First-principles data

| Formula | Space group | Case | experiment | Method | Remark | Result |
|---|---|---|---|---|---|---|
| BiHgRb₂F₆ | Fm-3m, cubic | - | - | WC | - | density of states at the Fermi level 0.327 states/eV per atom |
| SiO2 | Pna21 | +3.6% uniaxial strain along [001], other dimensions held | - | DFT-PBEsol | - | strain energy 3.220 meV/atom; axial stress under uniaxial loading (tensile positive) 2.163 GPa |
| Ga2Al4PAs5 | P3m1 | +2.4% shear strain between [0001] and [1-100] | - | HSE06@PBE | - | computed lowest direct bandgap 1.793 eV |
| AgNaSe | P4/nmm, tetragonal | (001)-plane biaxial strain: -0.75% | - | MACE-MPA-0 (machine-learned potential) | - | lowest optical phonon frequency at Γ (imaginary shown as negative) 61.68 cm⁻¹ |
| MoO3 | Pm-3m | on the lattice of ReO3 | - | DFT-r2SCAN | doubtful: two programs disagree under PBEsol | C11 641.7 GPa; polycrystalline Poisson's ratio ν (Hill average) 0.287; longitudinal sound velocity v_l (polycrystalline) 9.713 km/s |
| W₂CAl | R-3m, rhombohedral | in the W₂CSi lattice | - | DFT-r2SCAN | - | average DOS within approximately ±0.2 eV of the Fermi level 0.687 states/eV per atom; mean Fermi speed 3.808 10⁵ m/s |
| Sn₂Co₃Mn₃ | P4mm, tetragonal | - | - | DFT-PBE | not the ground state | average DOS within approximately ±0.2 eV of the Fermi level 1.080 states/eV per atom; near-E_F spin polarization -30.18 %; largest single-site spin moment (m_max) 2.506 Bohr magnetons |
| TiSSe | - | two-dimensional (2D) nanosheet, strained -1.2% along both in-plane axes | - | DFT (LDA) | - | average DOS within approximately ±0.2 eV of the Fermi level 0.309 states/eV per atom; strain energy 2.796 meV/atom; avg. in-plane σ_2D (tension > 0) -1.072 N/m |
| Mg₂GeSiO₆ | R3, rhombohedral | (0001)-plane biaxial strain: -3.6% | - | PBE+D3(BJ) | - | computed lowest direct bandgap 5.382 eV |
| Cu₂Au | Fd-3m, cubic | - | - | PET-OMat-S (machine-learned potential) | without LO-TO splitting | top zone-centre optical mode 327 cm⁻¹ |
| HfSnSe₄ | Cmmm, orthorhombic | - | - | DFT-PBEsol | doubtful: it includes the strain energy of another functional's geometry | formation energy per atom -0.6 eV per atom |
| Zn₆MgO₇ | C2/m, monoclinic | - | - | MACE-MPA-0+D3(BJ) (machine-learned potential) | - | cell volume per atom 10 Å³/atom |
| InTlMg₂H₆ | P4/mmm, tetragonal | (100)-plane biaxial strain: +2.4% | - | DFT-PBE | - | cell volume per atom 13 Å³/atom |
| GeFe2O4 | Fd-3m | +1.5% biaxial strain in the (111) plane | - | DFT-PBEsol | doubtful | mean biaxial stress (tension positive) 3.123 GPa |
| Ga₂Ag₂SeS₃ | P1, triclinic | (001)-plane biaxial strain: +1.2% | - | DFT-PBEsol | - | strain energy 1.570 meV/atom; mean biaxial stress (tension positive) 1.050 GPa |
| alpha-V₂Pb₃O₈ | C2, monoclinic | - | - | DFT-PBEsol | - | computed lowest direct bandgap 2.712 eV |
| SnNaClBr₂ | P4/mmm, tetragonal | - | - | PET-MAD-S 1.6 (machine-learned potential) | - | formation energy per atom -1.2 eV per atom |
| Ga₂Ni₂TaSc | Pmc2₁, orthorhombic | - | - | r²SCAN+rVV10 | - | average DOS within approximately ±0.4 eV of the Fermi level 0.665 states/eV per atom |
| Ga₄P₃F₃ | C2, monoclinic | - | - | DFT-PBE | - | formation energy per atom -1.0 eV per atom |
| WS3 | P4/nmm | - | - | PET-MAD-S 1.6 (machine-learned potential) | - | G_H 23.57 GPa; VRH-averaged elastic modulus E 59.96 GPa; C11 136.4 GPa; C12 85.34 GPa; C13 16.21 GPa; C33 29.66 GPa |
| NbF₅ | I4/m, tetragonal | in the BiF₅ lattice | - | r²SCAN+D3(BJ) | - | lowest optical phonon frequency at Γ (imaginary shown as negative) -230.5 cm⁻¹; average high-frequency dielectric constant 2.373; long-wavelength refractive index n_∞ averaged over polarisation directions 1.540; optical anisotropy Δn (n_e − n_o) 0.003 |
| Ru₂SrBaO₆ | Fm-3m, cubic | - | - | DFT-PBEsol | - | magnetic moment per atom 0.3 μB/atom |
| CrNb₂N₃ | P-6m2, hexagonal | under 4 GPa pressure | - | DFT (LDA) | doubtful | average DOS within approximately ±0.2 eV of the Fermi level 0.448 states/eV per atom |
| GeBiSbSe₄ | I-4m2, tetragonal | - | - | DFT (LDA) | - | cell volume per atom 26 Å³/atom |
| MnSi | F-43m, cubic | - | MnSi (B20, P213): ordered moment 0.4 μB (for Mn, approximate, helical ordered state) | optB88-vdW | - | average DOS within approximately ±0.2 eV of the Fermi level 0.633 states/eV per atom; mean Fermi speed 4.534 10⁵ m/s; near-E_F spin polarization -17.32 %; largest single-site spin moment (m_max) 2.516 Bohr magnetons |
| γ-HMnO2 | P21/c | at 8 GPa | - | WC | - | largest single-site spin moment (m_max) 3.362 Bohr magnetons |
| wurtzite ZnO | P63mc | - | band gap 3.2 eV (wurtzite) | DFT (LDA) | - | computed lowest direct bandgap 0.703 eV |
| Ga₂AgLiS₄ | I-42m, tetragonal | (001)-plane biaxial strain: -1.2% | - | PBEsol+D3 | doubtful: the differences between the cells may be largely numerical noise or rounding | conduction-band effective mass 0.23 m_e |
| GaInPAs | Cm, monoclinic | (001)-plane biaxial strain: -1.5% | - | PBEsol+D3 | - | cell volume per atom 24 Å³/atom |
| PtS₂ | P-3m1, trigonal | - | volume 18.26 Å³/atom (diffraction) | PBE+D3(BJ) | - | cell volume per atom 17 Å³/atom |
| Ca₂Cl₃Br | P-6m2, hexagonal | - | - | PBEsol+D3(BJ) | without LO-TO splitting | top zone-centre optical mode 305 cm⁻¹ |
| elpasolite YLiCs₂Cl₆ | - | +2% [110] uniaxial strain | - | optB88-vdW | - | strain energy 1.207 meV/atom; axial stress under uniaxial loading (tensile positive) 0.661 GPa |